## tetragonal Sr2MgAu4Si3 (P-4m2), Ga-for-Si substitution (GaSi) (4-fold site), 1 in 12
r2SCAN results
mean density of states in a window of roughly ±0.4 eV centred on EF: 0.380 states/eV per atom

## tetragonal HfTiGe (I4/mmm), neutral Ge antisite on the Hf site (GeHf), 30-atom cell
r2SCAN results
mean density of states in a window of roughly ±0.4 eV centred on EF: 0.758 states/eV per atom

## rhombohedral CrB2 (R-3m)
HSE06 results
computed band gap: 0.00 eV
lab value: CrB2 (P6/mmm): band gap = 0 eV (a metal, no gap)

## orthorhombic Pd3Te2(110) slab (Cmcm), 11.1 Å film
PBEsol results
E_surf: 0.83 J m⁻²

## monoclinic Ti2Nb3N5(010) slab (C2/m), 4.3 Å film
BLYP results
workfunction: 2.34 eV

## monoclinic ZnN6 (C2)
r2SCAN results
lattice parameter a: 10.93 Å
unit-cell edge length b: 5.610 Å
lattice constant c: 7.172 Å
density: 2.542 g/cc
mean nearest-neighbour (NN) spacing: 1.285 Å
cell angle beta (conventional cell): 117.4 deg

## monoclinic PdSiS2Se (C2/m), P-for-Se substitution (PSe), 1 in 6
r²SCAN+rVV10 results
total magnetization of the cell: 1 μ_B
maximum local spin moment: 0.321 μ_B

## Hf3TiP4 (P3m1)
PBEsol results
lowest optical-branch frequency at the BZ center (negative for an imaginary mode): 90.51 1/cm